Computed values

When the (110) surface of K2NaAlF6 [Fm-3m] (11.5 Å film) is calculated with DFT-r2SCAN, the E_vac − E_VBM is 7.9 eV.
We ran DFT-PBE on CsNiCl3 [P63/mmc] and found that its max. atomic spin moment ms is 1.457 μB. Experiment gives it an ordered moment of 1.04 μB (for Ni, neutron scattering).
We ran SevenNet-l3i5 (machine-learned potential) on the (10-10) facet of TiNbRu4Al2 [R-3m] (3.7 Å film) and found that its surface energy per unit area is 2.5 J m-2.
When the neutral Va_Se defect in ordered CdTe0.25Se0.75 [P-43m] (32-atom cell) is calculated with DFT-PBEsol, the mean outward NN displacement Δr around the defect is -0.006 angstrom and the maximum change in position of a host atom is 0.734 angstrom.
We ran DFT-PBEsol on ordered In0.5Al0.5N [P3m1] (under +1% of biaxial strain in the (0001) plane (on the ordered crystal's own axes)) and found that its unit cell dimension a is 3.340 angstrom and its lattice parameter c is 5.407 angstrom.
When a two-dimensional structure of NiGa2S4 is calculated with LDA+U, the electron affinity χ is 4.1 eV.
When α-GeSe is calculated with rSCAN, the calculated smallest direct gap is 1.117 eV. In the lab, it shows a smallest direct gap of 1.21 eV (orthorhombic layered, 300 K, photoreflectance).
We ran DFT-PBEsol on the (001) facet of CdSnO3 [C2/m] (7.0 Å film) and found that its E_vac − E_VBM is 7.7 eV.
When SbAsTa2O8 [P1] is calculated with DFT-PBEsol, the average volume per atom is 13 A^3/atom.
We ran WC+SOC on ordered InP0.5As0.5 [R-3m] and found that its N(E) within ~0.2 eV of EF is 0.529 states/eV per atom and its mean carrier speed at the Fermi energy is 6.927 10⁵ m/s.
When LaGdY10 [Cm] is calculated with DFT-PBEsol, the calculated band gap is 0.0 eV.
When PdS2 [Pbca] is calculated with r2SCAN+D3(BJ) (remark: doubtful), the N(E) within ~0.4 eV of EF is 0.168 states/eV per atom.
We ran PET-OMat-S (machine-learned potential) on Ge15P [R-3m] (close pair) and found that its defect pairing energy (negative when pairing is favourable) is 0.528 eV.
We ran PBE+D3(BJ) on the neutral H_i defect in ordered Mg0.5Zn0.5O [Amm2] (under -0.5% of biaxial strain in the (10-10) plane, 32-atom cell, from the pure elements) (remark: doubtful: it includes the strain energy of another functional's geometry) and found that its defect formation energy is 2.0 eV.
When the Bi_Ge defect in ordered Si0.5Ge0.5 [R-3m] (1 in 14) is calculated with DFT-PBE, the calculated largest gap near EF is 0.213 eV and the calculated electronic gap between occupied and empty levels is 0.000 eV. In experiments on Si0.5Ge0.5 (alloy, amorphous), the optical gap is 1.43 eV (film, hydrogenated a-Si,Ge:H, about 50 at.% Ge, magnetron sputtered, Tauc plot).
We ran AM05 on a two-dimensional structure of HfTiTe2Se2 (remark: doubtful: it includes the strain energy of another functional's geometry) and found that its mixing energy relative to isostructural HfTiSe4 and HfTiTe4 sheets is 14.99 meV per atom.